Calculated properties

According to PBEsol+DMFT, Al5Mn3 (space group Cmmm) (+1.5% (001) biaxial strain) has a largest lasting magnetic moment of any d shell in the paramagnetic regime of 2.394 Bohr magnetons and a largest equal-time local magnetic moment of any d shell of 2.844 Bohr magnetons.
At the DFT (PBEsol) level, In3Al3As5Sb (space group P3m1) (on the lattice of In3Al3P5Sb) shows a density of electronic states g(E) within roughly 0.4 eV on either side of the Fermi level of 0.073 states/eV per atom.
At the r2SCAN meta-GGA level, InCuAuHf (space group F-43m) shows a bulk elastic modulus of 142 GPa.
At the PET-OMat-S (machine-learned potential) level, InB2Sb3 (space group Imm2) shows a mean atomic volume of 23.1 Å³ per atom.
At the rev-vdW-DF2 level, Hf2TiS3Se3 (space group R3) shows a mean atomic volume of 22.3 Å³ per atom.
According to DFT (PBEsol), YFeGa5 (space group P4/mmm) has a ΔE_f of -0.45 eV atom⁻¹.
At the PET-OMAD-S (machine-learned potential) level, CdK2Cs2AsP (space group R-3m) (R-3m ordering, 100% unlike pairs) shows a mean atomic volume of 40.5 Å³ per atom.
According to DFT-LDA, Li4CdN2 (space group C2/m) (+1.2% biaxial strain in the (0001) plane) (remark: doubtful) has a CBM effective mass of 0.62 mₑ.
At the SCAN level, BaSi2 (space group P6/mmm) shows a density of electronic states g(E) within roughly 0.2 eV on either side of the Fermi level of 0.566 states/eV per atom and a Fermi-surface average of v_F of 5.887 10⁵ m/s.
According to mTASK, MnSnCl6 (space group P312) (remark: not the ground state) has a net magnetic moment μ of 0.63 Bohr magnetons per atom.
At the r2SCAN meta-GGA level, AlLu2TaO7 (space group Cmcm) shows a computed band gap E_g of 2.16 eV.
According to r2SCAN+rVV10+SOC, Cd2Pb4O4BrCl3 (space group P1) (+0.75% (010) biaxial strain) has a CBM effective mass of 0.51 mₑ.
At the DFT (PBEsol) level, Ag6LaSi2 (space group P4/mmm) shows a ΔE_f of -0.26 eV atom⁻¹.
According to PET-OMat-S (machine-learned potential), NiPtFe3Mn (space group Pmm2) has a mean atomic volume of 11.7 Å³ per atom.
Experimentally, MnB2 (P6/mmm) has a saturation moment per atom of 0.0833 μB (AlB2 type, bulk magnetic measurements). According to DFT (PBEsol), MnB2 (space group P6/mmm) has a net magnetic moment μ of 0.00 Bohr magnetons per atom.
According to HSE06 hybrid DFT, Be2BO3H (space group R-3c) (+1.5% (0001) biaxial strain) has a computed band gap E_g of 7.63 eV.
At the DFT (PBEsol) level, MoTa7 (space group P4/mmm) (+2% biaxial strain parallel to (001), zero out-of-plane strain) shows a computed band gap E_g of 0.00 eV.
At the MGGAC level, PbBa3O4 (space group Cmmm) (remark: doubtful) shows a CBM effective mass of 0.68 mₑ.
According to HISS, TaPd (space group P4/nmm) has a C13 of 182.2 GPa, a C33 of 304.3 GPa, a C44 of 134.7 GPa and a Poisson's ratio from the Hill-averaged bulk and shear moduli of 0.316.
At the MACE-MPA-0 (machine-learned potential) level, YLaO3 (space group P3m1) (remark: without LO-TO splitting) shows a maximum zone-center phonon frequency (no LO-TO splitting) of 457 cm-1.
At the r2SCAN+D3(BJ) level, Sn2VTiS8 (space group P2/m) (+2% biaxial strain parallel to (001), zero out-of-plane strain) shows a net magnetic moment μ of 0.09 Bohr magnetons per atom.
At the DFT-LDA level, CBrAs (space group R3m) (-1.5% (0001) biaxial strain) (remark: doubtful) shows a CBM effective mass of 0.75 mₑ.
At the GW (G0W0@r2SCAN) level, ZnAg2GeS2Se2 (space group Fmm2) shows a computed band gap E_g of 1.10 eV.
As measured, C5H3I2N (Fmm2) at ambient pressure has a volume of 16.30 Å³/atom (148 K, diffraction). At the HSE06+D3 level, C5H3I2N (space group Fmm2) (at 3 GPa) shows a mean atomic volume of 13.9 Å³ per atom.